Within optB88-vdW, TiAsPS₆ in R3 is found to have a mean atomic volume of 23.2 Å^3/atom.
Mo₂BSi in P6₃/mmc was studied in DFT-r2SCAN, where its density equals 7.350 g/cm3, its mean nearest-neighbour (NN) spacing equals 2.287 angstrom, its lattice parameter a equals 3.219 angstrom, its lattice constant c equals 11.62 angstrom and its average Si-site bond length (6 nearest neighbors) equals 2.531 angstrom.
ordered Zn₀.₂Hg₀.₈S₀.₄Te₀.₆ in R3m was studied in DFT-PBEsol, where its formation energy from the elements equals -0.19 eV/atom.
Within DFT-PBEsol, MoSi2-type Au₂Al in I4/mmm is found to have a mean atomic volume of 16.1 Å^3/atom.
CoPt₂Ni in P2/m (+1.2% biaxial strain in the (001) plane) was studied in SevenNet-l3i5 (machine-learned potential), where its energy difference ΔE with respect to the unstrained lattice equals 4.744 meV/atom and its ⟨σ∥⟩ (tension positive) equals 4.506 GPa.
Experiment gives GeO2 (P42/mnm) a band gap of 4.6 eV (rutile, single crystal, spectroscopic ellipsometry). Within HSE12s, rutile GeO₂ is found to have a calculated electronic band gap of 4.66 eV.
MgZn3Se4 in P-43m was studied in vdW-DF3-opt2, where its calculated electronic band gap equals 1.36 eV.
Within SOGGA, PtTe₅ in P2/m is found to have a calculated electronic band gap of 0.00 eV.
Within DFT-r2SCAN, CsRbTeF₆ in P3 (remark: doubtful: two programs disagree under PBEsol) is found to have an electron band mass of 3.14 m_0.
TaAu₄ in I4/m was studied in DFT-HSE06 (remark: without LO-TO splitting), where its maximum zone-center phonon frequency (no LO-TO splitting) equals 147 cm-1.
Within GFN1-xTB (tight binding), SiSn in Fmmm (+0.8% biaxial strain in the (010) plane) (remark: doubtful: it relaxed to a cell whose proportions differ from the given one's by over 8%) is found to have an energy difference ΔE with respect to the unstrained lattice of 0.892 meV/atom and a ⟨σ∥⟩ (tension positive) of 0.553 GPa.
Within PBEsol on HSE06 bands with spin–orbit coupling, B₃N₂As in I-4m2 (-3.6% uniaxial strain along [001]) is found to have an isotropically averaged electron mobility μe at 300 K of 594.6 cm²/Vs, a μe along the stress axis at 300 K of 129.7 cm²/Vs, an average electron mobility perpendicular to the stress at 300 K of 827.1 cm²/Vs, a μp at 300 K (isotropic average) of 469.9 cm²/Vs, a hole mobility along the stress direction at 300 K of 294.6 cm²/Vs and a mean transverse hole mobility μh (⊥ loading axis, T = 300 K) of 557.6 cm²/Vs.
Within DFT-HSE06, In2Al3P5 in I-4m2 (at 3 GPa) is found to have a calculated electronic band gap of 1.99 eV.
Ta₄Ti₃ in P6/mmm was studied in DFT-HSE06, where its density of electronic states g(E) within roughly 0.2 eV on either side of the Fermi level equals 0.996 states/eV per atom.
La₂Y₂Sn₂O in I4/mmm was studied in r2SCAN-L, where its density of electronic states g(E) within roughly 0.2 eV on either side of the Fermi level equals 1.084 states/eV per atom.
Within DFT (LDA), Ag2CdGeS4 in I-42m (remark: doubtful: it includes the strain energy of another functional's geometry) is found to have a formation energy from the elements of -0.37 eV/atom.
Ag₃ZrF₇ in Cm (on the lattice of Ag3TiF7) was studied in HSE06+BSE, where its binding energy Eb of the lowest-energy direct exciton equals 1.383 eV and its photon energy of the first optically allowed exciton resonance equals 2.604 eV.
Within DFT-HSE06, TaPd₂Al in P4/mmm is found to have an elastic stiffness coefficient c13 of 168.8 GPa, an elastic stiffness coefficient c33 of 259.9 GPa, an elastic stiffness coefficient c44 of 117.3 GPa, a Poisson's ratio (Voigt–Reuss–Hill average) of 0.327, a longitudinal sound velocity vl (polycrystalline) of 5.053 km/s and an aggregate shear-wave velocity VS of 2.560 km/s.
Within DFT-HSE06, Ti2CN in Pnnm is found to have a calculated electronic band gap of 0.00 eV.
In2Al2PSb3 in P3m1 was studied in PET-OMAD-S (machine-learned potential) (remark: without LO-TO splitting), where its maximum zone-center phonon frequency (no LO-TO splitting) equals 400 cm-1.
Within DFT-HSE06, ordered ZnS₀.₄Te₀.₆ in I-4m2 is found to have a calculated electronic band gap of 2.16 eV.
Sc₃Se₂S in Immm (-1% uniaxial strain along [001]) was studied in DFT-HSE06, where its density of electronic states g(E) within roughly 0.2 eV on either side of the Fermi level equals 0.369 states/eV per atom, its energy difference ΔE with respect to the unstrained lattice equals 0.533 meV/atom and its applied uniaxial stress (σ > 0 for tension) equals -1.007 GPa.
In the lab, unstrained Ca2SnO4 (Pbam) shows a band gap of 5.05 eV. Ca₂SnO₄ in Pbam (+3% biaxial strain in the (001) plane, other dimensions held) was studied in DFT-HSE06, where its calculated smallest direct gap equals 4.316 eV, its energy difference ΔE with respect to the unstrained lattice equals 20.92 meV/atom and its ⟨σ∥⟩ (tension positive) equals 7.970 GPa.
Within DFT-r2SCAN, KBiSe₂ in R3m (at 6 GPa) is found to have a volume change of -11.84 %.